Computed values

* yttrium oxide (R-3c, rhombohedral): r²SCAN cell volume per atom 14.6 Å3/atom; vs observed: Y2O3 (Ia-3): volume = 14.81 Å³/atom (diffraction)
* Cd2(CN2)F2 (P2/m): r²SCAN theoretical minimum vertical gap between the valence and conduction bands 2.34 eV
* strontium tin arsenide (SrSn2As2) (R-3m, rhombohedral): HSE cell volume per atom 28.0 Å3/atom; vs observed: volume = 27.27 Å³/atom (diffraction)
* potassium manganese arsenide (KMnAs) (P4/nmm, tetragonal): r²SCAN r²SCAN-calculated μ_0M_s 0.00 T